Relaxed structures from a DFT study of interstitial Mn in RuSi (P213)

They can include metastable forms and reference structures, such as a clean host or a free molecule. Learned potentials proposed many of the starting structures, and made any amorphous part.

A periodic cell (MnRu36Si36, charge +2, atomic moments summing to 3 μB), relaxed in r2SCAN with forces of up to 0.21 eV/Å left:
73
Lattice="0 -4.7051 -9.4102 -9.4102 0 4.7051 -4.7051 9.4102 0" pbc="T T T"
Ru -5.253 2.924 -7.651
Si -2.809 -2.766 -7.488
Si -5.078 -4.345 -6.695
Si -5.114 0.434 -6.7
Si -5.14 5.1 -6.656
Ru -7.563 -0.54 -6.509
Ru -2.909 -0.549 -6.498
Ru -7.591 4.172 -6.526
Ru -6.403 -2.995 -5.358
Si -9.289 -1.938 -5.392
Ru -1.791 -2.902 -5.28
Ru -11.171 1.79 -5.252
Ru -6.447 1.918 -5.321
Si -4.255 -1.963 -5.13
Si -8.973 2.808 -5.119
Si -4.259 2.792 -5.096
Si -6.348 -0.115 -4.38
Si -11.358 -0.398 -4.283
Si -1.912 -0.425 -4.3
Si -11.325 4.269 -4.32
Si -6.613 4.304 -4.299
Ru -8.851 -4.133 -4.191
Ru -4.107 0.554 -4.165
Ru -8.826 0.601 -4.133
Ru -8.823 5.25 -4.148
Ru -4.146 5.263 -4.145
Mn -7.749 -1.637 -3.996
Ru -10.016 -1.802 -2.922
Ru -5.308 -1.826 -2.906
Ru -9.966 2.916 -2.901
Ru -5.257 2.896 -2.891
Ru -5.272 7.592 -2.904
Si -12.162 1.926 -2.779
Si -7.474 1.961 -2.761
Si -2.793 1.953 -2.789
Si -7.483 6.628 -2.766
Si -7.498 -3.051 -2.45
Si -9.837 0.419 -1.922
Si -5.109 0.397 -1.928
Si -9.778 5.11 -1.918
Si -5.109 5.107 -1.938
Ru -2.921 -0.589 -1.813
Ru -12.303 4.116 -1.785
Ru -7.594 4.14 -1.786
Ru -2.891 4.165 -1.792
Ru -7.635 -0.603 -1.741
Ru -1.889 1.74 -0.604
Ru -11.202 1.785 -0.564
Ru -6.51 1.766 -0.563
Ru -6.493 6.485 -0.564
Ru -11.145 6.454 -0.462
Si -9.017 -1.93 -0.372
Si -8.984 2.753 -0.43
Si -4.3 2.756 -0.446
Si -8.955 7.448 -0.409
Si -4.29 7.484 -0.435
Si -6.634 -0.429 0.448
Si -11.361 4.265 0.439
Si -6.62 4.287 0.416
Si -6.648 8.963 0.388
Ru -4.154 0.529 0.533
Ru -4.126 5.28 0.54
Ru -8.852 0.55 0.568
Ru -8.818 5.242 0.573
Ru -9.972 2.892 1.761
Ru -5.237 2.899 1.753
Ru -9.941 7.582 1.802
Si -7.439 1.93 1.899
Si -7.453 6.659 1.9
Si -12.166 6.622 1.957
Si -9.827 0.367 2.771
Si -9.811 5.13 2.754
Ru -12.3 8.831 2.893

A periodic cell (MnRu36Si36, charge +2, atomic moments summing to 5 μB), relaxed in r2SCAN with forces of up to 0.14 eV/Å left:
73
Lattice="0 -4.7051 -9.4102 -9.4102 0 4.7051 -4.7051 9.4102 0" pbc="T T T"
Ru -5.242 2.925 -7.66
Si -2.799 -2.765 -7.491
Si -5.054 -4.366 -6.71
Si -5.121 0.413 -6.677
Si -5.14 5.111 -6.684
Ru -7.564 -0.572 -6.458
Ru -2.913 -0.548 -6.497
Ru -7.575 4.161 -6.534
Ru -6.366 -3.044 -5.39
Si -9.382 -1.855 -5.367
Ru -1.781 -2.905 -5.29
Ru -11.176 1.791 -5.26
Ru -6.449 1.909 -5.333
Si -4.257 -1.966 -5.129
Si -8.975 2.805 -5.12
Si -4.262 2.801 -5.104
Si -11.383 -0.379 -4.273
Si -1.916 -0.424 -4.302
Si -11.33 4.257 -4.327
Si -6.605 4.308 -4.306
Ru -8.842 -4.109 -4.205
Si -6.384 -0.018 -4.189
Ru -4.111 0.564 -4.161
Ru -8.812 5.231 -4.157
Mn -7.685 -1.704 -4.081
Ru -8.827 0.6 -4.123
Ru -4.145 5.265 -4.149
Ru -10.017 -1.771 -2.947
Ru -5.286 -1.842 -2.916
Ru -9.969 2.914 -2.9
Ru -5.266 2.896 -2.898
Ru -5.275 7.593 -2.91
Si -12.168 1.927 -2.78
Si -2.795 1.951 -2.792
Si -7.479 6.619 -2.776
Si -7.495 1.977 -2.742
Si -7.54 -3.016 -2.405
Si -9.844 0.424 -1.924
Si -5.101 0.39 -1.91
Si -9.782 5.114 -1.933
Si -5.111 5.106 -1.941
Ru -7.631 -0.581 -1.76
Ru -2.92 -0.597 -1.82
Ru -12.303 4.127 -1.795
Ru -7.594 4.145 -1.781
Ru -2.896 4.158 -1.79
Ru -1.905 1.72 -0.605
Ru -11.205 1.792 -0.564
Ru -6.507 1.768 -0.559
Ru -6.49 6.486 -0.565
Ru -11.134 6.447 -0.454
Si -9.015 -1.918 -0.375
Si -8.988 2.757 -0.43
Si -4.306 2.759 -0.444
Si -8.945 7.433 -0.414
Si -4.284 7.481 -0.442
Si -6.638 -0.436 0.44
Si -11.36 4.259 0.437
Si -6.612 4.281 0.42
Si -6.65 8.947 0.383
Ru -4.149 0.528 0.526
Ru -4.14 5.276 0.548
Ru -8.855 0.554 0.56
Ru -8.805 5.232 0.584
Ru -9.975 2.892 1.766
Ru -5.234 2.893 1.758
Ru -9.934 7.574 1.794
Si -7.439 1.922 1.906
Si -7.441 6.653 1.891
Si -12.161 6.614 1.95
Si -9.821 0.372 2.767
Si -9.794 5.138 2.763
Ru -12.296 8.82 2.876

A periodic cell (MnRu36Si36, charge +4, atomic moments summing to 2.9 μB), relaxed in r2SCAN with forces of up to 0.24 eV/Å left:
73
Lattice="0 -4.7051 -9.4102 -9.4102 0 4.7051 -4.7051 9.4102 0" pbc="T T T"
Ru -5.243 2.934 -7.649
Si -2.809 -2.772 -7.487
Si -5.074 -4.347 -6.692
Si -5.105 0.434 -6.697
Si -5.137 5.104 -6.65
Ru -7.583 -0.556 -6.455
Ru -2.902 -0.552 -6.504
Ru -7.583 4.165 -6.524
Ru -6.397 -2.998 -5.357
Si -9.328 -1.927 -5.402
Ru -1.783 -2.898 -5.289
Ru -6.455 1.892 -5.328
Ru -11.178 1.79 -5.25
Si -4.253 -1.959 -5.129
Si -8.98 2.81 -5.127
Si -4.261 2.79 -5.106
Si -11.371 -0.394 -4.281
Si -1.907 -0.425 -4.303
Si -6.331 -0.113 -4.328
Si -11.323 4.267 -4.318
Si -6.618 4.311 -4.292
Ru -8.85 -4.103 -4.182
Ru -4.103 0.556 -4.171
Ru -8.825 5.252 -4.15
Ru -8.809 0.6 -4.144
Ru -4.141 5.261 -4.141
Mn -7.76 -1.646 -3.998
Ru -10.009 -1.798 -2.938
Ru -5.297 -1.823 -2.891
Ru -9.965 2.908 -2.903
Ru -5.255 2.901 -2.908
Ru -5.269 7.588 -2.909
Si -12.162 1.916 -2.782
Si -2.79 1.944 -2.792
Si -7.476 1.97 -2.759
Si -7.478 6.626 -2.768
Si -7.484 -3.049 -2.441
Si -9.837 0.428 -1.928
Si -5.098 0.406 -1.924
Si -9.774 5.105 -1.92
Si -5.112 5.109 -1.938
Ru -2.914 -0.587 -1.818
Ru -12.304 4.109 -1.797
Ru -7.588 4.144 -1.785
Ru -2.898 4.144 -1.795
Ru -7.624 -0.593 -1.746
Ru -1.892 1.732 -0.604
Ru -11.197 1.79 -0.564
Ru -6.512 1.761 -0.568
Ru -6.494 6.488 -0.559
Ru -11.14 6.449 -0.462
Si -9.011 -1.925 -0.378
Si -8.982 2.759 -0.439
Si -4.312 2.763 -0.438
Si -8.951 7.449 -0.41
Si -4.288 7.482 -0.44
Si -11.358 4.259 0.432
Si -6.625 4.284 0.42
Si -6.653 8.954 0.39
Si -6.629 -0.43 0.454
Ru -4.153 0.534 0.533
Ru -4.14 5.277 0.539
Ru -8.853 0.56 0.555
Ru -8.82 5.238 0.58
Ru -9.971 2.89 1.754
Ru -5.252 2.903 1.764
Ru -9.944 7.58 1.802
Si -7.443 1.923 1.905
Si -7.454 6.656 1.892
Si -12.17 6.627 1.96
Si -9.824 5.137 2.749
Si -9.835 0.366 2.753
Ru -12.307 8.841 2.898

A periodic cell (MnRu36Si36, charge +4, atomic moments summing to 1 μB), relaxed in r2SCAN with forces of up to 0.20 eV/Å left:
73
Lattice="0 -4.7051 -9.4102 -9.4102 0 4.7051 -4.7051 9.4102 0" pbc="T T T"
Ru -5.247 2.927 -7.645
Si -2.805 -2.772 -7.486
Si -5.082 -4.342 -6.692
Si -5.109 0.441 -6.704
Si -5.146 5.099 -6.649
Ru -2.907 -0.552 -6.506
Ru -7.575 -0.539 -6.492
Ru -7.596 4.166 -6.52
Si -9.284 -1.931 -5.382
Ru -6.42 -2.981 -5.341
Ru -1.792 -2.903 -5.28
Ru -11.176 1.79 -5.256
Ru -6.453 1.897 -5.32
Si -4.26 -1.956 -5.14
Si -8.979 2.807 -5.129
Si -4.259 2.789 -5.103
Si -6.344 -0.127 -4.367
Si -11.361 -0.402 -4.285
Si -1.912 -0.43 -4.304
Si -11.319 4.272 -4.311
Si -6.622 4.308 -4.292
Ru -8.857 -4.126 -4.175
Ru -4.107 0.553 -4.17
Ru -8.824 0.598 -4.148
Ru -8.835 5.258 -4.148
Ru -4.138 5.259 -4.146
Mn -7.742 -1.64 -3.985
Ru -10.012 -1.799 -2.921
Ru -5.305 -1.825 -2.893
Ru -9.962 2.912 -2.905
Ru -5.253 2.9 -2.906
Ru -5.268 7.593 -2.906
Si -12.158 1.915 -2.787
Si -2.786 1.943 -2.788
Si -7.475 1.963 -2.767
Si -7.482 6.629 -2.766
Si -7.494 -3.06 -2.452
Si -9.833 0.422 -1.928
Si -5.1 0.404 -1.927
Si -9.769 5.11 -1.911
Si -5.111 5.11 -1.94
Ru -2.917 -0.582 -1.814
Ru -12.301 4.103 -1.793
Ru -7.589 4.143 -1.788
Ru -2.894 4.15 -1.799
Ru -7.622 -0.598 -1.747
Ru -1.878 1.743 -0.6
Ru -11.193 1.784 -0.568
Ru -6.514 1.764 -0.572
Ru -6.496 6.49 -0.561
Ru -11.143 6.449 -0.467
Si -9.015 -1.928 -0.379
Si -8.979 2.757 -0.432
Si -4.308 2.763 -0.442
Si -8.948 7.454 -0.41
Si -4.29 7.485 -0.435
Si -6.628 -0.427 0.45
Si -11.355 4.255 0.435
Si -6.621 4.289 0.417
Si -6.653 8.96 0.394
Ru -4.153 0.537 0.537
Ru -4.134 5.274 0.534
Ru -8.852 0.553 0.564
Ru -8.817 5.245 0.574
Ru -9.966 2.888 1.762
Ru -5.251 2.9 1.766
Ru -9.948 7.587 1.798
Si -7.448 1.921 1.908
Si -7.453 6.659 1.897
Si -12.174 6.626 1.956
Si -9.82 5.138 2.742
Si -9.835 0.367 2.765
Ru -12.3 8.841 2.902

A periodic cell (MnRu36Si36, charge +3), relaxed in r2SCAN:
73
Lattice="0 -4.7051 -9.4102 -9.4102 0 4.7051 -4.7051 9.4102 0" pbc="T T T"
Ru -5.231 2.901 -7.635
Si -2.779 -2.709 -7.475
Si -5.155 -4.282 -6.623
Si -5.093 0.433 -6.621
Si -5.095 5.151 -6.631
Ru -7.599 -0.529 -6.504
Ru -2.887 -0.538 -6.486
Ru -7.605 4.177 -6.47
Ru -6.488 -2.869 -5.264
Ru -1.792 -2.899 -5.276
Ru -11.142 1.799 -5.26
Ru -6.478 1.814 -5.278
Si -8.967 -1.887 -5.112
Si -4.284 -1.91 -5.127
Si -8.963 2.786 -5.098
Si -4.272 2.785 -5.139
Si -11.298 -0.442 -4.313
Si -6.613 -0.388 -4.299
Si -1.94 -0.402 -4.315
Si -11.311 4.334 -4.28
Si -6.627 4.326 -4.277
Ru -8.852 5.29 -4.163
Ru -4.141 5.31 -4.16
Ru -8.763 -4.054 -4.094
Ru -8.81 0.58 -4.137
Ru -4.128 0.578 -4.139
Ru -5.257 7.655 -2.955
Ru -9.943 -1.776 -2.902
Ru -5.237 -1.771 -2.918
Ru -9.968 2.927 -2.915
Ru -5.246 2.933 -2.933
Si -7.446 1.97 -2.785
Si -2.783 2.004 -2.793
Si -7.479 6.658 -2.802
Si -7.409 -2.699 -2.725
Si -12.175 1.947 -2.738
Si -5.127 0.444 -1.952
Si -5.114 5.111 -1.971
Si -9.807 0.439 -1.943
Si -9.808 5.146 -1.946
Ru -7.581 -0.523 -1.793
Ru -2.914 -0.532 -1.782
Ru -12.299 4.179 -1.792
Ru -7.593 4.185 -1.821
Ru -2.88 4.183 -1.827
Mn -5.349 8.747 -0.683
Ru -11.191 1.824 -0.559
Ru -6.477 1.843 -0.586
Ru -1.808 1.825 -0.553
Ru -11.176 6.519 -0.553
Ru -6.453 6.488 -0.591
Si -8.983 -1.909 -0.453
Si -8.991 2.834 -0.464
Si -4.004 7.176 -0.46
Si -4.273 2.82 -0.415
Si -9 7.496 -0.43
Si -6.594 -0.375 0.406
Si -11.345 4.329 0.403
Si -6.61 4.29 0.393
Ru -8.789 0.631 0.466
Ru -8.792 5.303 0.528
Ru -4.22 0.618 0.577
Ru -4.086 5.19 0.585
Si -6.921 9.018 0.67
Ru -5.263 2.937 1.809
Ru -9.941 2.977 1.764
Ru -9.958 7.617 1.801
Si -7.436 1.972 1.918
Si -12.135 6.661 1.903
Si -7.458 6.649 1.954
Si -9.867 0.7 2.443
Si -9.779 5.164 2.742
Ru -12.301 8.895 2.872

A periodic cell (MnRu36Si36, charge +3, atomic moments summing to 2 μB), relaxed in r2SCAN with forces of up to 0.20 eV/Å left:
73
Lattice="0 -4.7051 -9.4102 -9.4102 0 4.7051 -4.7051 9.4102 0" pbc="T T T"
Ru -5.22 2.896 -7.628
Si -2.773 -2.707 -7.476
Si -5.151 -4.282 -6.619
Si -5.096 0.427 -6.615
Si -5.089 5.142 -6.621
Ru -7.599 -0.531 -6.505
Ru -2.885 -0.536 -6.486
Ru -7.606 4.171 -6.466
Ru -6.481 -2.873 -5.264
Ru -1.791 -2.899 -5.272
Ru -11.15 1.794 -5.263
Ru -6.479 1.812 -5.275
Si -8.971 -1.893 -5.108
Si -4.279 -1.914 -5.127
Si -8.964 2.781 -5.098
Si -4.274 2.781 -5.141
Si -11.295 -0.442 -4.318
Si -6.613 -0.395 -4.301
Si -1.942 -0.4 -4.319
Si -11.31 4.335 -4.284
Si -6.629 4.324 -4.277
Ru -8.858 5.285 -4.159
Ru -4.146 5.317 -4.157
Ru -8.745 -4.045 -4.065
Ru -8.813 0.578 -4.149
Ru -4.13 0.577 -4.141
Ru -5.255 7.665 -2.956
Ru -9.949 -1.773 -2.902
Ru -5.232 -1.774 -2.916
Ru -9.967 2.925 -2.919
Ru -5.245 2.934 -2.934
Si -7.447 1.966 -2.787
Si -2.784 2.008 -2.797
Si -7.477 6.654 -2.802
Si -7.411 -2.697 -2.722
Si -12.168 1.95 -2.739
Si -9.803 0.442 -1.954
Si -5.127 0.446 -1.957
Si -5.12 5.115 -1.973
Si -9.814 5.14 -1.945
Ru -7.567 -0.513 -1.797
Ru -2.915 -0.527 -1.785
Ru -12.297 4.173 -1.778
Ru -7.588 4.185 -1.827
Ru -2.886 4.183 -1.824
Mn -5.364 8.772 -0.698
Ru -11.187 1.821 -0.562
Ru -6.467 1.846 -0.585
Ru -1.814 1.816 -0.557
Ru -6.451 6.489 -0.585
Si -8.985 -1.903 -0.463
Si -8.99 2.841 -0.466
Ru -11.179 6.523 -0.547
Si -4.264 2.82 -0.415
Si -4.016 7.174 -0.441
Si -9.002 7.493 -0.435
Si -6.594 -0.378 0.406
Si -11.349 4.335 0.407
Si -6.611 4.29 0.398
Ru -8.777 0.636 0.455
Ru -8.796 5.303 0.523
Ru -4.215 0.617 0.583
Ru -4.082 5.185 0.593
Si -6.935 8.983 0.678
Ru -5.254 2.935 1.809
Ru -9.945 2.981 1.76
Ru -9.956 7.621 1.803
Si -7.431 1.976 1.917
Si -12.139 6.668 1.908
Si -7.456 6.641 1.956
Si -9.881 0.711 2.406
Si -9.776 5.169 2.739
Ru -12.324 8.898 2.884

A periodic cell (MnRu36Si36, atomic moments summing to 5 μB), relaxed in r2SCAN with forces of up to 0.21 eV/Å left:
73
Lattice="0 -4.7051 -9.4102 -9.4102 0 4.7051 -4.7051 9.4102 0" pbc="T T T"
Ru -5.281 2.939 -7.619
Si -2.899 -3.009 -7.115
Si -5.168 -4.281 -6.691
Si -5.146 0.443 -6.654
Si -5.094 5.142 -6.65
Ru -7.639 -0.523 -6.513
Ru -2.936 -0.549 -6.46
Ru -7.619 4.139 -6.502
Ru -6.516 -2.882 -5.282
Ru -6.516 1.809 -5.286
Ru -11.158 1.97 -5.337
Ru -1.75 -2.952 -5.178
Si -8.979 -1.945 -5.145
Si -4.332 -1.892 -5.1
Si -8.974 2.826 -5.103
Si -4.302 2.786 -5.145
Si -11.094 -0.04 -4.36
Si -6.64 -0.402 -4.319
Si -1.944 -0.406 -4.278
Si -11.334 4.326 -4.318
Si -6.673 4.282 -4.274
Ru -8.838 -4.156 -4.169
Ru -8.834 0.584 -4.177
Ru -4.166 0.583 -4.155
Ru -8.87 5.294 -4.162
Ru -4.108 5.256 -4.141
Ru -10.026 -1.811 -2.942
Ru -5.287 -1.785 -2.922
Ru -9.977 2.929 -2.901
Ru -5.289 2.915 -2.944
Ru -5.242 7.597 -2.926
Si -7.497 -2.765 -2.79
Si -12.196 1.989 -2.773
Si -7.518 1.982 -2.809
Si -2.746 1.952 -2.821
Si -7.467 6.64 -2.774
Si -9.826 5.136 -1.955
Ru -2.896 -0.562 -1.857
Si -9.841 0.401 -1.941
Si -5.125 0.401 -1.943
Si -5.088 5.147 -1.945
Ru -7.647 -0.578 -1.831
Ru -12.314 4.167 -1.802
Ru -7.612 4.195 -1.806
Ru -2.844 4.173 -1.816
Ru -1.697 1.704 -0.692
Si -4.61 2.803 -0.662
Ru -11.225 1.798 -0.577
Ru -6.624 1.757 -0.634
Ru -11.207 6.506 -0.584
Ru -6.489 6.521 -0.574
Si -9.015 2.775 -0.466
Si -9.001 7.511 -0.456
Si -8.972 -1.957 -0.433
Si -4.282 7.528 -0.432
Si -6.657 -0.425 0.361
Si -11.328 4.304 0.402
Si -6.665 4.332 0.406
Si -6.639 8.989 0.359
Ru -8.87 0.545 0.506
Ru -4.157 0.558 0.484
Ru -8.85 5.297 0.524
Ru -4.133 5.335 0.558
Mn -2.991 3.049 0.682
Ru -9.941 2.91 1.735
Ru -9.971 7.648 1.733
Ru -5.337 2.931 1.775
Si -7.52 1.959 1.905
Si -12.163 6.678 1.886
Si -7.478 6.655 1.907
Si -9.788 0.37 2.685
Si -9.85 5.151 2.702
Ru -12.304 8.9 2.858

A periodic cell (MnRu36Si36, atomic moments summing to 5.1 μB), relaxed in r2SCAN with forces of up to 0.18 eV/Å left:
73
Lattice="0 -4.7051 -9.4102 -9.4102 0 4.7051 -4.7051 9.4102 0" pbc="T T T"
Ru -5.332 2.852 -7.618
Si -2.796 -2.762 -7.446
Si -7.637 1.655 -7.073
Si -5.157 -4.306 -6.626
Si -5.106 0.393 -6.621
Si -5.144 5.063 -6.616
Ru -7.63 -0.611 -6.472
Ru -2.914 -0.582 -6.479
Ru -7.653 4.116 -6.431
Ru -1.824 -2.952 -5.251
Ru -6.523 -2.94 -5.255
Ru -11.233 1.779 -5.252
Si -4.309 -1.963 -5.115
Si -8.984 -1.923 -5.073
Ru -6.465 1.709 -5.149
Si -4.278 2.704 -5.11
Si -9.048 2.771 -5.068
Si -11.346 -0.424 -4.287
Si -1.927 -0.446 -4.275
Si -11.354 4.259 -4.288
Si -6.681 -0.467 -4.243
Si -6.66 4.254 -4.248
Ru -4.173 5.206 -4.169
Ru -8.842 -4.165 -4.148
Ru -8.88 0.544 -4.132
Ru -4.117 0.507 -4.113
Ru -8.881 5.243 -4.124
Ru -9.986 -1.821 -2.871
Ru -5.298 -1.833 -2.914
Ru -5.252 2.847 -2.897
Ru -10.001 2.876 -2.892
Ru -5.245 7.573 -2.94
Si -7.525 -2.769 -2.778
Si -12.21 1.894 -2.761
Si -2.763 1.927 -2.788
Si -7.462 6.615 -2.792
Si -7.476 1.889 -2.745
Si -5.091 5.03 -1.99
Si -9.836 0.386 -1.925
Si -5.098 0.4 -1.917
Si -9.837 5.062 -1.91
Ru -7.621 -0.556 -1.775
Ru -2.854 -0.575 -1.788
Ru -12.361 4.082 -1.802
Ru -7.609 4.098 -1.828
Ru -2.905 4.151 -1.817
Ru -6.411 6.366 -0.665
Ru -11.217 1.757 -0.554
Ru -1.756 1.925 -0.602
Ru -11.336 6.419 -0.603
Si -9.326 7.476 -0.628
Ru -6.498 1.772 -0.545
Si -9.024 -1.975 -0.436
Si -9.01 2.762 -0.426
Si -4.291 2.777 -0.402
Si -4.284 7.422 -0.409
Si -6.673 -0.416 0.437
Si -1.695 -0.082 0.38
Si -11.37 4.235 0.389
Si -6.647 4.242 0.389
Ru -8.871 5.218 0.513
Ru -8.858 0.548 0.555
Ru -4.144 0.583 0.587
Ru -4.144 5.211 0.566
Mn -7.696 7.702 0.713
Ru -9.982 2.897 1.764
Ru -5.291 2.895 1.82
Ru -10.05 7.589 1.807
Si -7.487 1.905 1.938
Si -12.235 6.621 1.935
Si -9.858 0.402 2.733
Si -9.886 5.082 2.748
Ru -12.352 8.842 2.926

A periodic cell (MnRu80Si80, atomic moments summing to 5.1 μB), relaxed in r2SCAN with forces of up to 0.16 eV/Å left:
161
Lattice="4.7051 9.4102 9.4102 9.4102 -4.7051 9.4102 4.7051 9.4102 -9.4102" pbc="T T T"
Ru 6.393 8.744 -6.377
Ru 7.552 11.227 -5.247
Si 5.057 7.412 -5.06
Si 7.442 9.001 -4.253
Si 7.444 13.725 -4.264
Ru 5.261 5.251 -4.13
Ru 5.226 9.967 -4.112
Ru 4.125 7.612 -2.894
Ru 8.861 7.634 -2.922
Ru 8.844 12.335 -2.93
Si 6.656 6.64 -2.77
Si 6.638 11.358 -2.788
Si 8.993 14.538 -1.953
Si 4.29 5.118 -1.932
Si 9.004 5.131 -1.936
Si 9.005 9.825 -1.927
Ru 6.494 4.152 -1.782
Ru 6.499 8.844 -1.792
Ru 11.216 8.849 -1.787
Ru 2.942 1.783 -0.609
Ru 7.633 6.504 -0.567
Ru 12.346 6.495 -0.559
Ru 7.619 11.202 -0.577
Si 5.138 2.786 -0.421
Si 5.117 7.48 -0.416
Si 9.836 7.476 -0.417
Si 9.817 12.184 -0.432
Si 2.775 4.327 0.405
Si 7.481 4.308 0.414
Si 12.193 4.292 0.418
Si 7.477 8.998 0.404
Si 12.172 9.025 0.403
Si 7.47 13.706 0.411
Ru 9.979 14.687 0.545
Ru 0.594 0.529 0.574
Ru 5.276 5.291 0.561
Ru 9.987 5.277 0.564
Ru 5.274 9.968 0.554
Ru 9.97 9.984 0.555
Mn 2.963 0.656 1.652
Ru 8.86 2.929 1.787
Ru 4.142 2.963 1.78
Ru 4.136 7.631 1.788
Ru 8.855 7.628 1.785
Ru 13.524 7.655 1.789
Ru 8.843 12.332 1.777
Ru 8.829 17.001 1.792
Si 6.672 1.96 1.923
Si 1.69 2.315 1.942
Si 6.657 6.648 1.932
Si 11.334 6.659 1.943
Si 6.647 11.348 1.929
Si 11.334 11.369 1.933
Si 11.343 16.028 1.966
Si 13.651 9.89 2.74
Si 9.008 5.125 2.765
Si 13.676 5.094 2.776
Si 4.291 5.163 2.765
Si 8.998 9.832 2.756
Si 8.986 14.534 2.754
Ru 6.498 4.155 2.904
Ru 11.209 4.151 2.917
Ru 6.502 8.844 2.904
Ru 11.198 8.874 2.913
Ru 11.187 13.567 2.908
Si 4.607 0.48 2.992
Ru 7.636 1.818 4.137
Ru 12.299 1.777 4.147
Ru 7.63 6.497 4.135
Ru 12.332 6.517 4.13
Ru 7.624 11.198 4.131
Ru 12.314 11.229 4.146
Ru 12.32 15.885 4.179
Si 5.095 2.797 4.282
Si 9.834 2.771 4.292
Si 5.115 7.484 4.286
Si 9.837 7.476 4.281
Si 14.545 7.491 4.322
Si 9.821 12.186 4.282
Si 14.524 12.196 4.299
Si 7.473 4.288 5.103
Si 12.187 4.305 5.122
Si 7.478 8.991 5.099
Si 12.187 9.016 5.116
Si 7.463 13.695 5.122
Si 12.169 13.696 5.121
Si 7.517 -0.392 5.152
Ru 5.258 5.272 5.246
Ru 5.261 9.97 5.243
Ru 5.289 0.572 5.287
Ru 9.965 0.558 5.274
Ru 9.989 5.268 5.257
Ru 9.985 9.985 5.258
Ru 14.663 10.006 5.302
Ru 14.683 14.686 5.276
Ru 8.859 -1.802 6.498
Ru 8.855 2.922 6.493
Ru 4.113 7.62 6.481
Ru 8.881 7.625 6.478
Ru 13.548 7.627 6.496
Ru 8.851 12.326 6.482
Ru 13.547 12.348 6.5
Si 6.654 -2.765 6.645
Si 11.337 1.937 6.649
Si 6.661 1.954 6.635
Si 6.67 6.607 6.582
Si 11.352 6.655 6.638
Si 6.648 11.346 6.607
Si 11.356 11.362 6.643
Si 16.04 11.364 6.653
Si 9.017 5.115 7.443
Si 9.033 9.848 7.432
Si 9.004 0.412 7.481
Si 13.698 5.111 7.489
Ru 6.453 8.797 7.486
Si 13.701 9.825 7.487
Ru 11.211 -0.565 7.619
Ru 6.486 4.144 7.597
Ru 11.203 4.148 7.621
Ru 15.905 8.849 7.625
Ru 11.219 8.861 7.62
Ru 15.906 13.563 7.629
Ru 7.612 1.805 8.837
Ru 12.323 1.797 8.85
Ru 7.628 6.452 8.809
Ru 12.33 6.5 8.846
Ru 12.34 11.216 8.846
Ru 17.026 11.199 8.845
Si 9.83 -1.953 8.979
Si 9.816 2.782 8.988
Si 5.098 7.485 8.982
Si 9.867 7.46 9.001
Si 14.533 7.467 8.987
Si 14.537 12.183 8.997
Si 7.606 8.731 9.419
Si 7.456 4.272 9.809
Si 12.177 4.297 9.82
Si 12.214 9.003 9.823
Ru 9.965 0.587 9.944
Ru 9.977 5.272 9.961
Ru 10.017 9.984 9.962
Ru 14.678 9.972 9.977
Ru 8.836 2.934 11.194
Ru 8.855 7.597 11.228
Ru 13.571 7.602 11.193
Si 11.337 1.964 11.345
Si 11.356 6.624 11.36
Si 16.043 11.351 11.35
Si 8.993 5.147 12.172
Si 13.711 5.119 12.17
Si 13.711 9.821 12.181
Ru 11.184 4.154 12.317
Ru 15.904 8.844 12.329
Ru 11.138 -0.397 12.367
Ru 11.315 8.822 12.368
Ru 12.319 1.823 13.566
Ru 12.341 6.473 13.552
Si 9.831 7.453 13.683
Si 14.529 7.469 13.695
Si 12.164 4.285 14.521
Si 13.675 5.107 16.864
